DFT results

## SiBiTe₃ in R3̄, #148
r2SCAN+D3(BJ) results
remark: without LO-TO splitting
highest zone-center phonon: 496 cm-1

## lead metastannate in C2/m, #12
PBEsol results
remark: without LO-TO splitting
highest zone-center phonon: 663 cm-1

## SrRuRhAs2 in I-4m2
PBEsol results
remark: without LO-TO splitting
highest zone-center phonon: 273 cm-1

## SrCaBr₂ in R3̄m, #166
vdW-DF3-opt2 results
remark: without LO-TO splitting
highest zone-center phonon: 164 cm-1

## Sr₂AuSb in P4/mmm, #123
PET-OMAD-S (machine-learned potential) results
remark: without LO-TO splitting
highest zone-center phonon: 151 cm-1

## nickel monoaluminide in Pmmn, #59
PET-MAD-S 1.6 (machine-learned potential) results
remark: without LO-TO splitting
highest zone-center phonon: 399 cm-1

## HfTiW₆ in Cmmm, #65
MACE-MPA-0 (machine-learned potential) results
remark: without LO-TO splitting
highest zone-center phonon: 267 cm-1

## Cd₂Hg₂ZnS₅ in I4̄m2, #119
r²SCAN results
remark: without LO-TO splitting
highest zone-center phonon: 295 cm-1

## cesium hexafluoroosmate(V) in R3̄, #148, +3% uniaxial strain along [1-100]
PBEsol results
remark: without LO-TO splitting
highest zone-center phonon: 661 cm-1

## lithium hexafluoroplumbate in P3̄1m, #162
LDA results
remark: without LO-TO splitting
highest zone-center phonon: 526 cm-1

## AgAuZnGeTe4 in I-4, on the lattice of AgAuCdGeTe4
r²SCAN results
remark: without LO-TO splitting
highest zone-center phonon: 194 cm-1

## WO3 in P-421m, -2.25% biaxial strain in the (100) plane
HSE06 results
remark: without LO-TO splitting
highest zone-center phonon: 1086 cm-1

## ZnAu₂SiS₄ in Pmn2₁, #31
PBEsol results
remark: without LO-TO splitting
highest zone-center phonon: 514 cm-1

## AuGaO₂ in R3̄m, #166
PBEsol results
remark: without LO-TO splitting
highest zone-center phonon: 658 cm-1

## Ca₂AgAs in Fm3̄m, #225
PBEsol results
remark: without LO-TO splitting
highest zone-center phonon: 187 cm-1

## AlIn₃P₃Sb in Pm, #6, -2.4% uniaxial strain along [100]
PET-MAD-S 1.6 (machine-learned potential) results
remark: without LO-TO splitting
highest zone-center phonon: 416 cm-1

## CaNi₂Si₂N in I4/mmm, #139
PBEsol results
remark: without LO-TO splitting
highest zone-center phonon: 964 cm-1

## Pd₆CuAu₂Zn₃ in Cmmm, #65
r²SCAN results
remark: without LO-TO splitting
highest zone-center phonon: 218 cm-1

## InGa₅BAs₇ in R3m, #160, -1.5% uniaxial strain along [0001]
PBEsol results
remark: without LO-TO splitting
highest zone-center phonon: 632 cm-1

## rock-salt scandium monosulfide, +3.6% uniaxial strain along [110]
r²SCAN results
remark: without LO-TO splitting
highest zone-center phonon: 321 cm-1

## Fe₄HfSi₃ in P4/mmm, #123, -3% biaxial strain in the (001) plane, other dimensions held
MACE-MPA-0 (machine-learned potential) results
remark: without LO-TO splitting
highest zone-center phonon: 426 cm-1

## MgB₂SiO₆ in R3̄, #148
PET-MAD-S 1.6 (machine-learned potential) results
remark: without LO-TO splitting
highest zone-center phonon: 1245 cm-1

## B2 MnPd in Pm3̄m, #221, -2% biaxial strain in the (110) plane
r²SCAN results
remark: not the ground state; without LO-TO splitting
highest zone-center phonon: 232 cm-1

## cubic aluminum antimonide, +1.5% biaxial strain in the (110) plane
PBEsol results
remark: without LO-TO splitting
highest zone-center phonon: 307 cm-1
measured: unstrained AlSb (F-43m): highest zone-centre phonon = 319 cm⁻¹ (infrared reststrahlen reflectivity)

## WC-type zirconium monotelluride, +2.4% biaxial strain in the (10-10) plane
rev-vdW-DF2 results
remark: without LO-TO splitting
highest zone-center phonon: 193 cm-1

## Cu₂ZnPbSe₄ in I4̄, #82, at 6 GPa
r²SCAN results
remark: without LO-TO splitting
highest zone-center phonon: 239 cm-1

## cubic inverse perovskite Ca₃GeO, at 2 GPa
SOGGA11 results
remark: without LO-TO splitting
highest zone-center phonon: 324 cm-1

## LaAg₂ in I4/mmm, #139
optB88-vdW results
remark: without LO-TO splitting
highest zone-center phonon: 136 cm-1

## CoNiGe4 in R-3m, at 5 GPa
MACE-MPA-0 (machine-learned potential) results
remark: without LO-TO splitting
highest zone-center phonon: 236 cm-1

## Pb₃CdSnTe₅ in R3m, #160
r²SCAN results
remark: without LO-TO splitting
highest zone-center phonon: 129 cm-1

## Ag₂GeS₃ in Cmc2₁, #36
SevenNet-0 (machine-learned potential) results
remark: without LO-TO splitting
highest zone-center phonon: 385 cm-1

## Al₃NAs₂ in P3m1, #156
HSE06 results
remark: without LO-TO splitting
highest zone-center phonon: 693 cm-1